DFT results

DFT (PBE) run on Zr₂SrBaO₆ (Amm2, orthorhombic), +3% biaxial strain in the (010) plane finished: V/N = 15.5 Å3/atom
GLLB-SC run on HfSi₃O₈ (C2, monoclinic), at 9 GPa finished: calculated bandgap energy = 6.92 eV
PET-OMAD-S (machine-learned potential) run on HfAl₂CaO₆ (P4/mmm, tetragonal), at 6 GPa (remark: without LO-TO splitting) finished: highest-frequency Γ mode without LO–TO splitting = 874 cm⁻¹
PBEsol+U run on Zn2SSe (P-4m2), +2.4% biaxial strain in the (110) plane (remark: without LO-TO splitting) finished: highest-frequency Γ mode without LO–TO splitting = 282 cm⁻¹
PW91 run on AlHf₄N₃ (P6₃/mmc, hexagonal) finished: V/N = 13.8 Å3/atom
GFN1-xTB (tight binding) run on HfTi3O8 (C2/m) finished: V/N = 9.7 Å3/atom
DFT (PBEsol) run on AlScIn₄N₆ (P3m1, trigonal), at 10 GPa finished: V/N = 13.6 Å3/atom
DFT-LDA run on CaSrO₂ (Pnma, orthorhombic) finished: electron effective mass = 0.83 m₀
r2SCAN meta-GGA run on SnSi₇C₈ (Cm, monoclinic) (remark: doubtful) finished: electron effective mass = 0.35 m₀
PBEsol+D3 run on CSiO4 (I41md), +1.2% uniaxial strain along [110] finished: calculated bandgap energy = 4.80 eV
EAM (force field) run on Ni₇Fe (Cmmm, orthorhombic) finished: bulk modulus B = 170 GPa
HSE06@PBE run on Pb2MoO5 (C2/m), +3% uniaxial strain along [100] finished: calculated bandgap energy = 3.89 eV; vs experiment: unstrained Pb2MoO5 (C2/m): band gap = 4.25 eV (single crystal, optical absorption edge)
PBEsol+D3(BJ) run on GaInPSb (P3m1, trigonal) finished: average DOS within approximately ±0.2 eV of the Fermi level = 0.157 states/eV per atom, Fermi-surface average of v_F = 3.376 10⁵ m/s
DFT (PBE) run on Ni₃Pd₃CoMn (P4̄m2, tetragonal), -0.5% biaxial strain in the (001) plane finished: average DOS within approximately ±0.2 eV of the Fermi level = 1.012 states/eV per atom, spin polarization around the Fermi energy = -70.55 %, highest spin magnetic moment among all atomic sites = 3.617 Bohr magnetons
GFN1-xTB (tight binding) run on Ga2AlP3 (I-4m2), -0.8% biaxial strain in the (001) plane (remark: without LO-TO splitting) finished: highest-frequency Γ mode without LO–TO splitting = 391 cm⁻¹
LDA (VWN) run on CdMgS₂ (P3m1, trigonal), -3% uniaxial strain along [11-20], other dimensions held finished: calculated minimum direct band gap = 1.761 eV
MACE-MPA-0+D3(BJ) (machine-learned potential) run on α-quartz-type BeF₂, +1.5% biaxial strain in the (0001) plane (remark: without LO-TO splitting) finished: highest-frequency Γ mode without LO–TO splitting = 816 cm⁻¹
DFT (PBEsol) run on Ga₄InAlAs₆ (Cm, monoclinic) finished: V/N = 23.5 Å3/atom
DFT (PBEsol) run on Ga₃InN₄ (P3m1, trigonal), -3% uniaxial strain along [0001], other dimensions held finished: average nearest-neighbor distance = 1.938 angstrom, shortest center-to-vertex distance in the In coordination polyhedron = 2.054 angstrom, longest center-to-vertex distance in the In coordination polyhedron = 2.130 angstrom
DFT (PBE) run on YKF₄ (R3̄m, rhombohedral) (remark: doubtful) finished: hole eff. mass (directional harmonic avg.) = 4.375 m₀
PET-OMat-S (machine-learned potential) run on Al₂CuCo₂ (R3̄m, rhombohedral), -3.6% biaxial strain in the (0001) plane finished: total energy per atom referenced to zero strain = 28.60 meV atom⁻¹, average in-plane stress (tensile positive) = -10.54 GPa
r2SCAN meta-GGA run on L10 PdFe finished: net magnetic moment μ = 1.73 μB per atom; vs experiment: Fe0.5Pd0.5 (alloy, Fm-3m): saturation moment per atom = 1.604 μB
mBJ run on InZnScO₄ (R3m, rhombohedral) finished: hole eff. mass (directional harmonic avg.) = 2.132 m₀
DFT (PBE) run on MgZn3Cd2O6 (Cm), +2% biaxial strain in the (100) plane finished: hole eff. mass (directional harmonic avg.) = 0.408 m₀, total energy per atom referenced to zero strain = 4.405 meV atom⁻¹, average in-plane stress (tensile positive) = 2.670 GPa
LDA (VWN) run on ZnCdSSe (Pmm2, orthorhombic) finished: electron effective mass = 0.09 m₀
r2SCAN meta-GGA run on Hg₃CdS₃Se (Amm2, orthorhombic) finished: G_Hill = 14.61 GPa, VRH Young's modulus = 40.35 GPa, VRH Poisson's ratio = 0.381, polycrystalline longitudinal elastic wave velocity v_l = 3.314 km s⁻¹, isotropic aggregate V_S = 1.454 km s⁻¹, Debye temperature (elastic) = 163.5 K
LAK run on Zr₂SiGeO₈ (Imm2, orthorhombic) finished: E_form = -2.93 eV atom⁻¹
DFT (PBEsol) run on InScN₂ (P4/mmm, tetragonal), +3.6% uniaxial strain along [110] finished: calculated minimum direct band gap = 0.760 eV
r2SCAN meta-GGA run on TiSi2O6 (C222), -0.75% biaxial strain in the (001) plane finished: calculated minimum direct band gap = 4.690 eV
DFT (PBE) run on PdCo (P3m1, trigonal), -1% biaxial strain in the (11-20) plane finished: average DOS within approximately ±0.2 eV of the Fermi level = 1.191 states/eV per atom, spin polarization around the Fermi energy = -64.45 %, highest spin magnetic moment among all atomic sites = 1.985 Bohr magnetons, total energy per atom referenced to zero strain = 2.177 meV atom⁻¹, average in-plane stress (tensile positive) = -2.714 GPa; vs experiment: unstrained PdCo (phase not stated): ordered moment = 2 μB (for Co, neutron diffraction)
HSE06@PBE run on cubic AlLaO₃ (Pm3̄m, cubic), +2.25% shear strain between [001] and [110] finished: calculated minimum direct band gap = 5.217 eV; vs experiment: unstrained AlLaO3 (perovskite, R-3c): band gap = 5.6 eV
vdW-DF-C09 run on SnGeN₂ (Ima2, orthorhombic), -2.25% biaxial strain in the (001) plane finished: V/N = 13.7 Å3/atom